DFT results

Co4TaW in F-43m (magnetic ordering: ferromagnetic) was studied in PW91 (remark: doubtful: it includes the strain energy of another functional's geometry), where its energy of formation equals -0.1 eV per atom.
Al2LiPd in Fm-3m was studied in PBE, where its volume equals 14 Å³ per atom. Measurements on it find a volume of 13.81 Å³/atom (diffraction).
Within PBE, cobalt aluminide in P213 (+1% axial strain along [001] at fixed cross-section) is found to have a density of states within about 0.2 eV of the Fermi level of 0.805 states/eV per atom, an energy relative to the unstrained cell of 1.193 meV/atom and a uniaxial stress, positive in tension of 2.911 GPa.
Within PBE, ordered In0.5Al0.5N in P3m1 (+1% isotropic strain within the (0001) plane) is found to have a strain normal to the (0001) plane of -0.545 %.